Calculated properties

cubic CoF6Ti (space group Fm-3m), -4.5% biaxial (001) strain at constant perpendicular cell length by HSE06 (remark: not the ground state) => computed E_gap 2.87 eV
orthorhombic AlAs2B3N2 (space group Pmm2) by PBEsol => computed E_gap 0.00 eV
monoclinic Al4LiNa3O8 (space group C2) by PBEsol => computed E_gap 3.81 eV
AlInB2Sb4 (space group P-4m2), +1% biaxial strain in the (110) plane by r²SCAN => computed E_gap 0.00 eV
orthorhombic AlO6Pb2Ta (space group Pmm2) by HSE06 => computed E_gap 2.57 eV
LiNbO3-type MgO3Ti (space group R3c) by LDA => computed E_gap 3.37 eV [experiment: MgO3Ti (R-3): band gap 3.7 eV (298 K)]
Cs2AuAsCl6 (space group P4/mmm) by LDA => computed E_gap 0.00 eV
rhombohedral LuNaS2 (space group R-3m), [1-100], [11-20] shear strain component = +3.6% by LDA => computed E_gap 1.80 eV
Cu2InGaO4 (space group P-3m1) by HSE03 => computed E_gap 1.44 eV
rhombohedral O6Sc3Y (space group R3), +1.5% (11-20) biaxial strain by PBE => computed E_gap 4.21 eV
rhombohedral Ga2STe (space group R-3m) by HSE06 => computed E_gap 0.00 eV
rhombohedral GaInN2 (space group R3m) by r²SCAN => computed E_gap 0.54 eV [experiment: In0.5Ga0.5N (alloy, wurtzite, P63mc): band gap 1.75 eV (film, 295 K, optical absorption)]
Li3Ag3I5Br (space group P3m1) by r²SCAN => computed E_gap 1.96 eV
In4PSb3 (space group P3m1) by LDA => computed E_gap 0.00 eV
orthorhombic Cu3NbS2Se2 (space group Cmm2), -0.5% (001) biaxial strain by r²SCAN => computed E_gap 1.63 eV
monoclinic N2SnZn (space group Cm) by r2SCAN+rVV10 => computed E_gap 0.00 eV
cubic CO4Si (space group F-43m) by PBE0 => computed E_gap 9.01 eV
PdIn (space group Pm-3m), -1% uniaxial strain along [110] by PBEsol => computed E_gap 0.00 eV [experiment: unstrained PdIn (B2, Pm-3m): band gap 0 eV (a metal, no gap)]
hexagonal BaCl2 (space group P-62m), ε_[11-20] = -1%, uniaxial by HSE06@PBE => computed E_gap 5.84 eV
SiS2 (space group P42/mnm) by PBE => computed E_gap 0.00 eV
tetragonal Li2MgO7Sb2 (space group I4/mmm) by PBE => computed E_gap 0.87 eV
cubic LiNaO6Ta2 (space group Fm-3m), under 2.5 GPa pressure by PBE => computed E_gap 2.30 eV
monoclinic AlGa2N6Sc3 (space group Cm), under 4 GPa pressure by LDA => computed E_gap 1.98 eV
rhombohedral S8Sn3Ti (space group R-3m) by HSE06 => computed E_gap 1.40 eV